Calculated properties

1. rodolicoite (FePO4): r2SCAN+U volume 13.8 Å³ per atom; vs experiment: volume 13.73 Å³/atom (diffraction)
2. PbTeO3 (P4_1): DFT-r2SCAN calculated least direct gap with spin-orbit coupling 3.19 eV
3. LaInO3 (P6_3cm): DFT-r2SCAN refractive indices for light polarised (across c) 2.046, refractive indices for light polarised (along c) 2.044
4. Ba3CaPdO6 (R-3c), hole carriers: r2SCAN + SOC Seebeck coefficient at 600 K (doping 1e+18 per cm³) 713 μV/K, Seebeck coefficient at 600 K (doping 1e+19 per cm³) 515 μV/K, Seebeck coefficient at 600 K (doping 1e+20 per cm³) 319 μV/K, Seebeck coefficient at 600 K (doping 1e+21 per cm³) 141 μV/K
5. rock-salt ScN, negative charge carriers (e⁻): HSE06 + SOC highest power factor over relaxation time (300 K) 10 ×10¹⁰ W/(m K² s), highest power factor over relaxation time (600 K) 28 ×10¹⁰ W/(m K² s), highest power factor over relaxation time (900 K) 49 ×10¹⁰ W/(m K² s)
6. hexagonal FeInO3 (P63/mmc): r2SCAN+U highest mode slope 5.8 cm-1/GPa, highest mode Gruneisen parameter 1.67, least Gruneisen parameter of modes from 50 cm-1 0.2, bulk modulus 187 GPa
7. Au3SbS3 (R3c), calculated at 300 K: DFT-r2SCAN frequency below which heat is carried (50%) 22 cm-1, frequency below which heat is carried (90%) 77 cm-1
8. LiSrBS3 (Pnma), hole carriers: r2SCAN + SOC Seebeck coefficient at 900 K (doping 1e+18 per cm³) 782 μV/K, Seebeck coefficient at 900 K (doping 1e+19 per cm³) 583 μV/K, Seebeck coefficient at 900 K (doping 1e+20 per cm³) 385 μV/K, Seebeck coefficient at 900 K (doping 1e+21 per cm³) 184 μV/K
9. AlB12C2 (Cm), calculated at 300 K: DFT-r2SCAN frequency below which heat is carried (50%) 124 cm-1, frequency below which heat is carried (90%) 344 cm-1
10. Cs2SeCl6 (Fm-3m), calculated at 300 K: r2SCAN+rVV10 lattice thermal conductivity 0.87 W/(m K), isotopically pure lattice thermal conductivity 0.90 W/(m K), lattice thermal conductivity in 100 nm grains 0.74 W/(m K), lattice thermal diffusivity 0.65 mm²/s, isochoric heat capacity 1.34 MJ/(m³ K), heat capacity weighted anharmonic linewidth percent of frequency 4.8
11. Na2SrV4O12 (P4/nbm): DFT-r2SCAN rms displacement along one axis at 0 K (Na) 0.073 Å, rms displacement along one axis at 0 K (Sr) 0.041 Å, rms displacement along one axis at 0 K (V) 0.042 Å, rms displacement along one axis at 0 K (O) 0.065 Å
12. w-BN (P6_3mc): DFT-HSE06 electronic permittivity 4.41, refractive index 2.10, birefringence 0.036, reflectance below the gap 0.126, electronic polarisability 1.50 Å³ per formula unit; vs experiment: BN (hexagonal layered (hBN), P63/mmc): size of the birefringence 0.9 (single crystal, at 250 nm, optically negative, imaging spectroscopic ellipsometry); BN (phase not stated): electronic permittivity 4.5 (optical dielectric constant), refractive index 2.1
13. Ta2Te (P4/nmm): r2SCAN+rVV10 nearest neighbours (Ta–Ta) 2.88 Å, nearest neighbours (Ta–Te) 2.88 Å
14. red ZnP2: r2SCAN + SOC undoped conductivity over relaxation time (900 K) 0.00048 ×10¹⁸ per Ω m s
15. Ca2NBr (R-3m): DFT-r2SCAN highest polar longitudinal frequency 501 cm-1
16. SrV6O11 (Cc): r2SCAN+U (remark: without LO-TO splitting) highest zone-center phonon 738 cm⁻¹
17. Y3AuO6 (P-1), holes: r2SCAN + SOC Seebeck coefficient at 300 K (doping 1e+18 per cm³) 630 μV/K, Seebeck coefficient at 300 K (doping 1e+19 per cm³) 433 μV/K, Seebeck coefficient at 300 K (doping 1e+20 per cm³) 249 μV/K, Seebeck coefficient at 300 K (doping 1e+21 per cm³) 112 μV/K
18. ZnMo2O7 (P21), holes: HSE06 + SOC highest power factor over relaxation time (300 K) 13 ×10¹⁰ W/(m K² s), highest power factor over relaxation time (600 K) 21 ×10¹⁰ W/(m K² s), highest power factor over relaxation time (900 K) 21 ×10¹⁰ W/(m K² s)
19. La4AuO7 (C2/m): DFT-r2SCAN (remark: has imaginary modes; without LO-TO splitting) highest zone-center phonon 564 cm⁻¹
20. Zn2ScSbO6 (R3), electrons: r2SCAN + SOC highest power factor over relaxation time (300 K) 2.4 ×10¹⁰ W/(m K² s), highest power factor over relaxation time (600 K) 6.6 ×10¹⁰ W/(m K² s), highest power factor over relaxation time (900 K) 12 ×10¹⁰ W/(m K² s)
21. Ba3(BO3)P (P6_3/mmc): DFT-r2SCAN highest polar longitudinal frequency 1246 cm-1
22. NaMgF3 (Pnma), negative charge carriers (e⁻): HSE06 + SOC Seebeck coefficient at 600 K (doping 1e+18 per cm³) -505 μV/K, Seebeck coefficient at 600 K (doping 1e+19 per cm³) -309 μV/K, Seebeck coefficient at 600 K (doping 1e+20 per cm³) -132 μV/K
23. Mg4SnGe (R-3m), calculated at 300 K: DFT-r2SCAN median free path (heat carriers) 23 nm, median speed (heat carriers) 2.6 km/s, median lifetime (heat carriers) 9.5 ps
24. MoS2 (P-6m2): r2SCAN+rVV10 volume 18.6 Å³ per atom; vs experiment: MoS2 (R3m): volume 17.73 Å³/atom (diffraction)